When a sheet of GaS (+1.6% uniaxial strain in its plane, at right angles to a shortest lattice vector, other dimensions held) is calculated with PET-OMat-S (machine-learned potential) (remark: without LO-TO splitting), the highest zone-center phonon is 340 cm-1. When ordered Si0.5Ge0.5 (P3m1) is calculated with DFT (PBEsol), the volume is 21.3 Å³/atom. When Fe3Pt4Ni5 (Amm2) (+3% biaxial strain in the (010) plane) is calculated with DFT (PBEsol) (remark: doubtful: the average over energy may be far from the value at the Fermi level itself, and can even change the other way), the density of states within about 0.4 eV of the Fermi level is 0.959 states/eV per atom. When Sc2Cr4O9 (Pbam) is calculated with DFT (r2SCAN), the largest spin moment on one atom is 2.860 μB. We ran DFT (r2SCAN) on MnRuP2 (P21/m) (-4.5% biaxial strain in the (100) plane, other dimensions held) and found that its density of states within about 0.2 eV of the Fermi level is 0.287 states/eV per atom. We ran DFT (PBEsol) on RuFe2Pt (P4/mmm) and found that its lattice constant a is 3.828 Å, its lattice constant c is 3.505 Å, its density is 13.18 g/cm³, its mean distance to the nearest neighbour is 2.595 Å, its shortest distance from Fe to its first shell of neighbours is 2.595 Å and its longest distance from Fe to its first shell of neighbours is 2.707 Å. We ran PET-OMat-S (machine-learned potential) on MgZn3O4 (Pm) (Pm order with 42% unlike pairs) and found that its energy relative to the Pm order with 38% unlike pairs is -0.545 meV/atom. When ZrSiO4 (F-43m) is calculated with DFT (LDA), the volume is 22.9 Å³/atom. When ZrSiO4 (I41/amd) is measured, the volume is 10.95 Å³/atom (diffraction). When ordered Ta0.75Nb0.25C (Cmmm) (under uniaxial strain of -3% in the [010] direction, other dimensions fixed) is calculated with MACE-MPA-0 (machine-learned potential), the energy relative to the unstrained cell is 25.60 meV/atom and the uniaxial stress, positive in tension is -25.59 GPa. When InGaS2 (P-6m2) (at 0.5 GPa) is calculated with PBE+D3(BJ) (remark: without LO-TO splitting), the highest zone-center phonon is 334 cm-1. When pyrochlore Bi2Ru2O7 is calculated with MACE-MPA-0+D3(BJ) (machine-learned potential), the volume is 12.6 Å³/atom. When Au2AgInSn4 (P2/m) is calculated with DFT (PBEsol), the volume is 23.9 Å³/atom. When ordered Hf0.5Zr0.5O2 (P-4m2) ((001) biaxial strain, ε = +2%) is calculated with HSE06@PBE, the theoretical band gap is 5.88 eV. When PdCrO2 (C2/m) is calculated with DFT (LDA), the volume is 10.3 Å³/atom. When SrSc2NbO6 (Pmc2_1) is calculated with MACE-MPA-0 (machine-learned potential), the lowest optical phonon at the zone centre (negative if imaginary) is 104.0 cm⁻¹. When MnFeNi6 (P4/mmm) ((001) biaxial strain, ε = -3%) is calculated with DFT (LDA), the density of states within about 0.2 eV of the Fermi level is 0.826 states/eV per atom, the spin polarisation near the Fermi level is -25.33 % and the largest spin moment on one atom is 2.902 μB. We ran EAM (force field) on Ti3Mo3Co7 (R3m) ((11-20)-plane biaxial strain: +1.5%, cell clamped out of plane) and found that its energy relative to the unstrained cell is 6.803 meV/atom and its mean in-plane stress, positive in tension is 5.127 GPa. We ran MACE-MPA-0 (machine-learned potential) on ordered ScAl0.5Ga0.5O3 (Cm) and found that its volume is 11.3 Å³/atom. When ordered Sc0.5Ga0.5N (P3m1) ((11-20) biaxial strain, ε = -1%) is calculated with DFT (PBE), the lowest optical phonon at the zone centre (negative if imaginary) is 144.2 cm⁻¹, the mean electronic relative permittivity is 6.597 and the long-wavelength refractive index (mean over directions) is 2.568. When Au2Na (Fd-3m) (uniaxially strained by -1.5% along [110]) is calculated with DFT (PBE), the density of states within about 0.2 eV of the Fermi level is 0.246 states/eV per atom, the energy relative to the unstrained cell is 1.359 meV/atom and the uniaxial stress, positive in tension is -1.368 GPa. When Ba6ZrSnO2 (P4/mmm) (uniaxially strained by +2% along [001]) is calculated with DFT (PBEsol), the density of states within about 0.2 eV of the Fermi level is 1.187 states/eV per atom. When YScGaN3 (Cm) (-1% biaxial strain in the (001) plane) is calculated with PET-OMAD-S (machine-learned potential), the energy relative to the unstrained cell is 2.739 meV/atom and the mean in-plane stress, positive in tension is -3.810 GPa. We ran DFT (PBEsol) on ordered ZnS0.5Se0.5 (P3m1) (uniaxially strained by -1.5% along [0001]) (remark: without LO-TO splitting) and found that its highest zone-center phonon is 309 cm-1. When MoCo (P-6m2) is calculated with DFT (r2SCAN), the magnetic moment is 0.45 μB/atom. When ordered Sn0.5Si0.5O2 (P2_1) (uniaxially strained by +1.5% along [001]) is calculated with DFT (PBEsol), the electron effective mass is 0.60 m_e. When cubic perovskite CaTiO3 ((001) biaxial strain, ε = -1%) is calculated with GW (G0W0 from PBE), the theoretical smallest direct gap is 3.799 eV. When unstrained CaTiO3 (orthorhombic perovskite, Pnma) is measured, the smallest direct gap is 3.5 eV (Gamma-Gamma, approximate). We ran DFT (PBE) on BeH2 (P3_121) and found that its density is 0.780 g/cm³, its mean distance to the nearest neighbour is 1.431 Å, its lattice constant a is 4.212 Å, its lattice constant c is 4.582 Å and its mean distance from the H site to its 2 nearest neighbours is 1.433 Å. In experiments on BeH2 (amorphous), the density is 0.65 g/cm³ (298 K). When orthorhombic MgGeN2 (Pna21) (+3% biaxial strain in the (001) plane, other dimensions held) is calculated with DFT (PBEsol), the electron effective mass is 0.22 m_e. When MoCr3O8 (P2/m) is calculated with revPBE, the magnetic moment is 0.59 μB/atom. When a free-standing 2D crystal of NaBiCl4 (+1% in-plane biaxial strain) is calculated with LAK, the ionization potential is 7.90 eV. When BaRu2P2 (I4/mmm) is calculated with DFT (PBE), the density is 6.646 g/cm³, the mean distance to the nearest neighbour is 2.551 Å, the lattice constant a is 4.056 Å, the lattice constant c is 12.19 Å and the mean distance from the Ba site to its 16 nearest neighbours is 3.552 Å. When ordered GaP0.5As0.25Sb0.25 (Amm2) is calculated with hybrid DFT (HSE06), the theoretical band gap is 0.90 eV.